Simulation summary

SnCN<sub>2</sub> (R-3m) by r2SCAN meta-GGA → direction-averaged hole mass m<sub>h</sub> (harmonic mean) 0.351 m₀
ZnMg<sub>2</sub>N<sub>2</sub> (P-3m1) by GGA-PBEsol (remark: doubtful) → direction-averaged hole mass m<sub>h</sub> (harmonic mean) 0.631 m₀
zinc-blende gallium(III) phosphide, on the lattice of AlP by DFT-LDA → direction-averaged hole mass m<sub>h</sub> (harmonic mean) 0.198 m₀; vs observed: unstrained GaP (F-43m): hole mass = 0.6 m_e (single value)
cubic BAs (F-43m) by SCAN → direction-averaged hole mass m<sub>h</sub> (harmonic mean) 0.230 m₀
GaAl<sub>2</sub>BN<sub>4</sub> (I-42m), +1.6% biaxial strain in the (100) plane, other dimensions held by DFT-LDA → direction-averaged hole mass m<sub>h</sub> (harmonic mean) 0.602 m₀
wurtzite zinc(II) sulfide (P6<sub>3</sub>mc), at 10 GPa by mBJ → direction-averaged hole mass m<sub>h</sub> (harmonic mean) 0.630 m₀; vs observed: ZnS (P63mc) at ambient pressure: hole mass = 0.49 m_e (in the basal plane, top)
β-sodium azide, at 7.5 GPa by r2SCAN meta-GGA → direction-averaged hole mass m<sub>h</sub> (harmonic mean) 1.743 m₀
β-cristobalite SiO2 (I-42d), +1% uniaxial strain along [001] by r2SCAN meta-GGA → direction-averaged hole mass m<sub>h</sub> (harmonic mean) 3.182 m₀
ceria (CeO2) (Fm-3m), -0.75% biaxial strain in the (001) plane by WC (remark: doubtful) → direction-averaged hole mass m<sub>h</sub> (harmonic mean) 1.371 m₀
CsNa3I4 (Pm-3m) by DFT-LDA (remark: doubtful) → direction-averaged hole mass m<sub>h</sub> (harmonic mean) 0.681 m₀
CaMg<sub>2</sub>As<sub>2</sub> (P-3m1) by WC → direction-averaged hole mass m<sub>h</sub> (harmonic mean) 0.236 m₀
dicopper oxide (Pn-3m), +1% biaxial strain in the (001) plane by PBE+D3 → direction-averaged hole mass m<sub>h</sub> (harmonic mean) 0.361 m₀; vs observed: unstrained Cu2O (cuprite, Pn-3m): hole mass = 0.7 m_e (single crystal, 1.2 K, magneto-absorption up to 32 T with exciton level fit)